With BLYP+D3, we obtain for ordered Mg₀.₇₅Hg₀.₂₅O [Pmmm] an average volume per atom of 11 Å³/atom. Calculations on MgScTiCSn [Pmmm] with SevenNet-0 (machine-learned potential) yield a highest Γ-point phonon frequency of the simulation cell of 548.8 cm⁻¹ and an E_mix (ref. MgSc₂CSn and MgTi₂CSn, both P4/mmm) of -1.408 meV/atom. Calculations on Mo3Nb3Pt2 [R32] with PBEsol yield a formation energy of -0.3 eV per atom. With r²SCAN, we obtain for SrPtSi₃ [I4mm] (pressure: 5 GPa) a density of states N(E) averaged over approximately EF ± 0.2 eV of 0.272 states/eV per atom. With LDA, we obtain for Al₄N₃P [Cm] a B0 of 159 GPa. Calculations on BaMg₂H₆ [P4/mmm] with HSE06 yield a calculated minimum direct band gap of 3.888 eV. Calculations on diindium pentatelluride [C2/m] (under uniaxial strain of +0.75% in the [010] direction) with HSE06+D3(BJ) yield a minimum optical phonon frequency ω_min at the Γ point (imaginary modes negative) of 17.82 cm⁻¹. With GW (G0W0 from r²SCAN), we obtain for BaMg₂O₃ [Immm] (pressure: 12 GPa) a calculated minimum direct band gap of 5.544 eV. Calculations on Mn2Fe [C2/c] with PBEsol (remark: without LO-TO splitting) yield a top zone-centre optical mode of 321 cm⁻¹. With TPSS, we obtain for Ta2MoSi6 [C222] a formation energy of -0.5 eV per atom. Calculations on CuSi [Immm] with HSEsol yield an average volume per atom of 14 Å³/atom. Calculations on HfTa₂Ge₂Si₄ [C222] with r²SCAN yield an EPC constant λ of 0.268 and a 300 K electron mean free path of 16.26 nm. With SevenNet-0 (machine-learned potential), we obtain for MoAu5 [Cmmm] (remark: not the ground state) an average volume per atom of 17 Å³/atom. With PBEsol, we obtain for LuZr₂NbO₈ [I4̄] a static dielectric constant of 36. Calculations on BaCa₂Al [P4/mmm] with LDA yield a formation energy of -0.1 eV per atom. With PBEsol, we obtain for B20 MnSi [P213] a magnetic moment per atom of 0.5 μB per atom. Experimentally, it has a saturation moment per atom of 0.2 μB (magnetization measurement). With r²SCAN, we obtain for TiNbAl4 [F-43m] (on the lattice of LuNbAl4) (remark: without LO-TO splitting) a top zone-centre optical mode of 498 cm⁻¹. With SevenNet-0 (machine-learned potential), we obtain for Na4H3F [I4/mmm] a Voigt–Reuss–Hill shear modulus of 16.68 GPa, an E_Hill of 40.18 GPa, an elastic modulus C11 of 44.98 GPa, an elastic modulus C12 of 12.89 GPa, an elastic modulus C13 of 11.50 GPa and an elastic modulus C33 of 42.23 GPa. Calculations on Y3ScAg4 [Im-3m] with PBEsol yield a density ρ of 6.985 g/cm³, an average distance from each atom to its closest neighbor of 3.061 angstrom, an a-axis lattice constant of 7.070 angstrom, an average distance between Y and its 8 nearest neighbours of 3.061 angstrom and an average distance between Sc and its 8 nearest neighbours of 3.061 angstrom. Calculations on Cd5MgSSe5 [R3] with PET-MAD-S 1.6 (machine-learned potential) yield an elastic modulus C44 of 11.05 GPa, a Poisson's ratio from the Hill-averaged bulk and shear moduli of 0.369, a longitudinal sound velocity vl (polycrystalline) of 3.693 km s⁻¹, a vt (polycrystal) of 1.682 km s⁻¹ and a Debye temperature from elastic constants of 186.5 K. Calculations on SnZn3Se3Te [P3m1] with HISS yield an average volume per atom of 27 Å³/atom. Calculations on ordered Mg₀.₅Hg₀.₅Te [Pmn2₁] (pressure: 3 GPa) with r²SCAN (remark: without LO-TO splitting) yield a top zone-centre optical mode of 287 cm⁻¹. Calculations on gold [Fm3̄m] (+3% [110] uniaxial strain, lateral dimensions fixed) with vdW-DF3-opt2 yield a density of states N(E) averaged over approximately EF ± 0.2 eV of 0.291 states/eV per atom, a mean carrier speed at the Fermi energy of 13.35 10⁵ m/s and a σ (uniaxial, tension positive) of 5.171 GPa. With PBEsol, we obtain for HfSi₂C₃ [P3m1] a calculated band gap of 0.9 eV. With HSE06, we obtain for In2Al3As5 [I-4m2] (at 3 GPa) an a-axis lattice constant of 4.078 angstrom, a lattice parameter c of 28.87 angstrom, a density ρ of 4.740 g/cm³, an average distance from each atom to its closest neighbor of 2.470 angstrom, a shortest As nearest-neighbour distance of 2.440 angstrom and a longest center-to-vertex distance in the As coordination polyhedron of 2.584 angstrom. With r²SCAN, we obtain for GePb3C3Sn [Cm] a density ρ of 8.471 g/cm³, an average distance from each atom to its closest neighbor of 2.297 angstrom, an a-axis lattice constant of 7.843 angstrom, a b lattice parameter of 7.783 angstrom, a lattice parameter c of 6.683 angstrom and a lattice angle β of the conventional cell of 125.3 degrees. Calculations on ordered HgSn₀.₅Si₀.₅As₂ [I4̄] (biaxial ε∥ = -1%, (001) plane) with PBEsol yield an average volume per atom of 26 Å³/atom. Calculations on FePt₃ [I4/mmm] with LDA (remark: doubtful: it includes the strain energy of another functional's geometry) yield a formation energy of -0.1 eV per atom. As measured, FePt3 (Pm-3m) has a formation enthalpy of -82.6 kJ/mol, or -0.214 eV per atom (give or take 0.024). With HISS, we obtain for GaAl₃N₃P [Amm2] an average electron effective mass of 0.29 m_0. Calculations on MgHfZn₄ [P6/mmm] with r²SCAN yield an average volume per atom of 17 Å³/atom. Calculations on RuAl3 [Pm-3n] with PBEsol+DMFT yield a maximum dynamically screened moment of a d shell in the paramagnetic state of 0.058 μ_B, a maximum equal-time d-shell moment of 1.404 μ_B and a quasi-particle mass in units of the bare band mass of 1.071. With LDA, we obtain for Au2B [P63/mmc] a density of states N(E) averaged over approximately EF ± 0.2 eV of 0.324 states/eV per atom.